Q: What does HSE06 give for InAu₂BSe₄ in C2/c, No. 15?
A: The computed band gap is 1.24 eV.

Q: What does r2SCAN give for ScCsF₄ in P4/mmm, No. 123?
A: The density is 3.78 g/cm³ and the cohesive energy is 5.26 eV/atom.

Q: What does HSE06 give for ZnLaPO in P4/nmm, No. 129?
A: The computed band gap is 1.41 eV.
As measured, it has a band gap of 1.5 eV (approximate).

Q: What does r2SCAN give for NiZrB₄ in Cmmm, No. 65?
A: The computed band gap is 0.00 eV.

Q: What does r2SCAN give for K4MoO4 in P-1?
A: The volume is 19.3 Å³ per atom.

Task: estimate the r2SCAN+U result for Mn₄ZnO₅ in R3m, No. 160.
Answer: computed band gap 0.66 eV

Q: What does r2SCAN+rVV10 give for CuBi₂O₄Br in P4/mbm, No. 127?
A: The volume is 16.1 Å³ per atom.

Q: What does HSE06 give for lithium dihydrogen phosphate (LiH₂PO₄) in Fdd2, No. 43?
A: The volume is 11.4 Å³ per atom.
In the lab, LiH2PO4 (Pna21) shows a volume of 10.29 Å³/atom (diffraction).

Q: What does PBE give for InAuPtDy in P4₂/mmc, No. 131?
A: The density is 13.52 g/cm³ and the states at Fermi level is 0.47 per eV per atom.

Task: estimate the r2SCAN+U result for MnWO4 in I41/a.
Answer: largest atomic moment 4.41 μB, magnetisation 0.00 T and lead of parallel spins over the best other order -2.2 meV per magnetic atom
Measurements on MnWO4 (P2/c) find an ordered moment of 4.42 μB (for Mn).

Q: What does r2SCAN+U give for FeMnLiO₃ in Cc, No. 9?
A: The formation energy is -1.93 eV per atom.

Task: estimate the PBE result for Be₄MgBN₂ in R3̄m, No. 166.
Answer: bulk modulus 165 GPa

Q: What does r2SCAN give for Mn2OCl4 in P-1?
A: The density is 2.97 g/cm³, the energy above competing phases is 88 meV/atom and the cohesive energy is 3.53 eV/atom.

Q: What does r2SCAN+U give for NiSr₂PoO₆ in Fm3̄m, No. 225?
A: The formation energy is -1.96 eV per atom.

Q: What does r2SCAN give for SmPd2As2 in I4/mmm?
A: The density is 9.07 g/cm³, the energy above competing phases is 55 meV/atom and the states at Fermi level is 0.27 per eV per atom.

Task: estimate the r2SCAN result for Na₂GeO₂Te in Cmc2₁, No. 36.
Answer: computed least direct gap 2.90 eV